Benchmark for VSO5 (Pnma)

### Volume
| source | value | notes |
|---|---|---|
| GGA-PBE | 13.34 Å³/atom | calculated |
| SevenNet-l3i5 (machine-learned potential) | 13.57 Å³/atom | calculated |
| experiment | 11.70 Å³/atom | 292 K, diffraction |
| experiment | 11.72 Å³/atom | diffraction |